First-principles data

formula & space group & system & theory & remark & result & measured \\
\hline
orthorhombic ordered W0.5Mo0.5O3 & Cmm2 & Cmm2 configuration 1 as starting geometry & GGA-PBEsol & - & theoretical band gap 1.07 eV & - \\
orthorhombic HfSiO4 & Cmmm & P = 4.5 GPa & PBE0@PBE & - & theoretical band gap 4.53 eV & HfSiO4 (amorphous) at ambient pressure: band gap 6.0 eV \\
InAs & - & [001], [110] shear strain component = +4.5% & PBE+D3(BJ) & - & energy relative to the unstrained cell 6.057 meV/atom; shear stress 1.524 GPa & - \\
Ba2HgIn2O6 & R-3m & - & HSE06@PBE & - & theoretical band gap 1.64 eV & - \\
tetragonal InNaO & P4/mmm & ε_biax = +1% in the (001) plane & GGA-PBEsol & - & density of states within about 0.2 eV of the Fermi level 0.223 states/eV per atom; energy relative to the unstrained cell 0.709 meV/atom; mean in-plane stress, positive in tension 0.879 GPa & - \\
rock-salt AgCl & - & P21/m before relaxation & SevenNet-l3i5 (machine-learned potential) & - & volume 22.2 Å³/atom & volume 21.33 Å³/atom (diffraction) \\
cubic LuB6 & Pm-3m & - & SevenNet-l3i5 (machine-learned potential) & - & elastic constant C11 365.1 GPa; elastic constant C12 73.23 GPa; elastic constant C44 -5.83 GPa & - \\
cubic Sn3As4 & P-43m & - & PBEsol+D3(BJ) & - & bulk modulus 48 GPa & - \\
trigonal PbSi7C8 & P3m1 & -0.75% [0001] uniaxial strain & r2SCAN meta-GGA & - & theoretical smallest direct gap 1.372 eV & - \\
Mn3Sn & P63/mmc & - & GGA-PBEsol & doubtful & density of states within about 0.2 eV of the Fermi level 0.960 states/eV per atom; spin polarisation near the Fermi level 19.04 % & - \\
TiWO5 & Amm2 & - & LAK & - & density of states within about 0.2 eV of the Fermi level 0.051 states/eV per atom & - \\
MnCuAg2 & P4/mmm & - & GGA-PBE & not the ground state & volume 15.8 Å³/atom & - \\
rock-salt LaN & - & [110], [001] shear strain component = +3% & GGA-PBEsol & - & energy relative to the unstrained cell 3.557 meV/atom; shear stress 2.105 GPa & - \\
cubic Mn7Co & Im-3m & - & GGA-PBE & doubtful & density 7.944 g/cm³; mean distance to the nearest neighbour 2.469 Å; lattice constant a 5.702 Å; mean distance from the Mn site to its 8 nearest neighbours 2.469 Å & - \\
orthorhombic LaFe10Ga3C & Fmm2 & - & GGA-PBE & - & volume 13.4 Å³/atom & - \\
orthorhombic ordered Cd0.6Mg0.2Zn0.2Se0.2Te0.8 & C222 & - & PET-OMat-S (machine-learned potential) & - & volume 33.2 Å³/atom & - \\